Computed values

Calculations on a neutral Ge antisite on the Si site (Ge_Si) (site 5 of 10) in GeSi5 (Cm) (36 atoms per supercell) with GFN1-xTB (tight binding) yield a computed widest gap near the Fermi level of 0.255 eV and a computed gap between filled and empty levels of 0.255 eV.

With rev-vdW-DF2, we obtain for C at the N position (C_N) (site 1 of 2) in BN (P-6m2) (substitution level 1/18) a computed widest gap near the Fermi level of 3.111 eV and a computed gap between filled and empty levels of 0.331 eV. In experiments on undoped BN (P-6m2), the optical gap is 6.04 eV (deep-UV cryogenic micro-photoluminescence of the exciton).

With DFT-PBE, we obtain for Sn at the Al position (Sn_Al) in calcite-type AlBO3 (R-3c) (substitution level 1/8) a computed widest gap near the Fermi level of 3.127 eV and a computed gap between filled and empty levels of 0.292 eV.

Calculations on a neutral Zr vacancy (V_Zr) in ordered Zr0.5Ti0.5O2 (P2/c) (36 atoms per supercell) with DFT (r2SCAN) yield a computed widest gap near the Fermi level of 1.757 eV and a computed gap between filled and empty levels of 0.892 eV. In the lab, undoped Zr0.5Ti0.5O2 (alloy, Pbcn) shows a band gap of 3.65 eV (diffuse reflectance at room temperature).

Calculations on ordered Sn0.2Si0.8C (R3m) with PBE0 (remark: doubtful: the step to a band edge, which was taken from another method's bands, may not hold here) yield a computed widest gap near the Fermi level of 1.899 eV and a computed gap between filled and empty levels of 1.899 eV.

With PBE+U, we obtain for Cu2ZnSnS4 (I-4) (biaxially strained by -0.8% in the (001) plane) (remark: doubtful) a computed widest gap near the Fermi level of 0.629 eV.

Calculations on Pb substituting for Al (site 1 of 4) in GaAl7N8 (Cmmm) (1 in 14) with DFT-PBEsol yield a computed widest gap near the Fermi level of 1.426 eV and a computed gap between filled and empty levels of 0.000 eV.

Calculations on a neutral Zr vacancy in ZrGeO4 (I41/a) (24-atom cell) with DFT-PBE (remark: doubtful) yield a computed widest gap near the Fermi level of 3.228 eV.

Calculations on a neutral Ge interstitial (Ge_i) in HfGeSi4N8 (I-4) (28 atoms per supercell) with HSE06@PBE yield a computed widest gap near the Fermi level of 1.257 eV and a computed gap between filled and empty levels of 1.257 eV.

Calculations on O at the F position (O_F) in ScHF2 (P4/mmm) (O doping level: 25%) with LAK yield a computed widest gap near the Fermi level of 4.130 eV and a computed gap between filled and empty levels of 0.000 eV.

Calculations on Zn4GeSiO8 (I-4) with DFT-PBEsol yield a computed widest gap near the Fermi level of 2.268 eV and a computed gap between filled and empty levels of 2.268 eV.

With DFT-PBE, we obtain for a substitutional Bi impurity (Bi_S) in S (P3121) (substitution level 1/27) a computed widest gap near the Fermi level of 0.909 eV and a computed gap between filled and empty levels of 0.750 eV. Experimentally, undoped S (Fddd) has a band gap of 2.6 eV (300 K).

Calculations on a neutral O vacancy (V_O) in α-cristobalite SiO2 (24 atoms per supercell) with DFT-PBE yield a computed widest gap near the Fermi level of 5.632 eV and a computed gap between filled and empty levels of 5.632 eV. In experiments on undoped SiO2 (quartz, P3121), the band gap is 9.0 eV (approximate).

Calculations on Mg2HgZn2Te5 (Cm) with DFT (LDA) yield a computed widest gap near the Fermi level of 0.512 eV and a computed gap between filled and empty levels of 0.512 eV.

Calculations on Ge at the N position (Ge_N) in Al3NP2 (P3m1) (substitution level 1/4) with r2SCAN+D3(BJ) yield a computed widest gap near the Fermi level of 0.313 eV and a computed gap between filled and empty levels of 0.313 eV.

With PBE0@PBE, we obtain for a sheet of SiP a computed widest gap near the Fermi level of 3.339 eV and a computed gap between filled and empty levels of 3.339 eV.

Calculations on ordered Si0.5Ge0.5 (P3m1) (biaxially strained by +1.5% in the (0001) plane ({111} in cubic notation)) with DFT-PBE yield a computed widest gap near the Fermi level of 0.459 eV and a computed gap between filled and empty levels of 0.459 eV. Experimentally, Si0.5Ge0.5 (alloy, amorphous) has an optical gap of 1.45 eV (film, hydrogenated a-Si,Ge:H, about 50 at.% Ge, glow discharge, Tauc plot).

Calculations on a neutral In vacancy (V_In) in InAlCTe (R3m) (28 atoms per supercell) with HSE06@PBE yield a computed widest gap near the Fermi level of 1.148 eV, a computed gap between filled and empty levels of 1.148 eV, a net spin moment of the cell of 3 μB and a largest spin moment on one atom of 0.234 μB.

With WC, we obtain for HfSnS4 (Imma) a computed widest gap near the Fermi level of 0.200 eV and a computed gap between filled and empty levels of 0.200 eV.

Calculations on a sheet of Sn2GeS2Se4 with DFT (r2SCAN) yield a computed widest gap near the Fermi level of 0.711 eV and a computed gap between filled and empty levels of 0.711 eV.

Calculations on NaHF2 (R-3m) with DFT-PBEsol yield a computed widest gap near the Fermi level of 6.857 eV and a computed gap between filled and empty levels of 6.857 eV.

Calculations on Sb at the Ge position (Sb_Ge) (site 1 of 2) in HfZrGe2O8 (I-4m2) (substitution level 1/6) with DFT-PBEsol (remark: doubtful: the moment doesn't fit the electron count, so bands are partly filled on this k-mesh) yield a computed widest gap near the Fermi level of 2.506 eV and a computed gap between filled and empty levels of 0.000 eV.

Calculations on monoclinic HfO2 with hybrid DFT (HSE06) yield a computed widest gap near the Fermi level of 5.566 eV and a computed gap between filled and empty levels of 5.566 eV. In experiments on it, the band gap is 6.0 eV (monoclinic, approximate).

With HSE06@PBE, we obtain for NaReO4 (I41/a) a computed widest gap near the Fermi level of 5.183 eV and a computed gap between filled and empty levels of 5.183 eV.